Crystal	Symmetry	System	Functional	Remark	Formation enthalpy [eV/atom]	experiment
Cs2PbSnCl6	P4/mmm, No. 123	-	LDA+SOC	doubtful: it includes the strain energy of another functional's geometry	-1.6	-
MoAsI	R3m, No. 160	-	PBE+D3(BJ)	-	-0.1	-
TaWO4	Cmmm, No. 65	-	DFT-LDA	doubtful: it includes the strain energy of another functional's geometry	-2.6	-
γ-gallium selenide	-	two-dimensional crystal, layer count 1	DFT-LDA	doubtful: it includes the strain energy of another functional's geometry	-0.5	-
ordered Mg0.2Cd0.2Zn0.6O	Cm, No. 8	-	PBE+D3(BJ)	-	-1.5	-
ordered ZnSn0.5Ge0.5N2	Pc, No. 7	-	PBE+D3	doubtful: it includes the strain energy of another functional's geometry	-0.1	-
Fe3Ni2	C2/m, No. 12	-	PET-OMat-S (machine-learned potential)	-	0.0	-
ordered InAs0.6Sb0.4	I-4m2, No. 119	-	GGA-PBEsol	-	-0.1	-
NbMoB4	P6/mmm, No. 191	-	GGA-PBEsol	-	-0.6	-
wurtzite boron phosphide	-	-	PET-OMat-S (machine-learned potential)	-	-0.4	BP (F-43m): formation enthalpy -115.5 kJ/mol (298 K, fluorine combustion calorimetry)
Cs2PbSnBr6	Fm-3m, No. 225	-	MS2	doubtful: it includes the strain energy of another functional's geometry	-1.4	-
EuGe2-type calcium disilicide	-	-	MACE-MPA-0 (machine-learned potential)	-	-0.4	CaSi2 (C12, R-3m): formation enthalpy -151 kJ/mol (298 K)
Mo3WS4Se4	R3m	sheet, 1 layer	r2SCAN+D3(BJ)	-	-0.8	-
Ti2W3	C2/m, No. 12	-	GGA-PBE	doubtful: it includes the strain energy of another functional's geometry	0.0	-
La2LuScO6	P3m1	-	r²SCAN	-	-3.6	-
NbWS4	C2/m	sheet, 1 layer	DFT-LDA	doubtful: it includes the strain energy of another functional's geometry	-1.1	-
SrCaSn	Pnma, No. 62	-	GGA-PBEsol	-	-0.7	-
YSbO4	P2/c, No. 13	-	DFT-LDA	doubtful: it includes the strain energy of another functional's geometry	-2.7	-
Ga2ScAlP4	I212121, No. 24	-	PET-MAD-S 1.6 (machine-learned potential)	-	-0.7	-
BeGeAs2	R3m	-	GGA-PBEsol	-	-0.1	-
Ge2Si	Imma, No. 74	-	DFT-LDA	doubtful: it includes the strain energy of another functional's geometry	0.0	-
ordered TaMoS3.5Te0.5	Cm, No. 8	-	PBE+D3(BJ)	-	-1.0	-
SnPtS2Se2	C2/m, No. 12	two-dimensional crystal, layer count 1	SevenNet-0+D3(BJ) (machine-learned potential)	-	-0.3	-
Pb5S4Se	C2/m	-	GGA-PBE	-	-0.5	-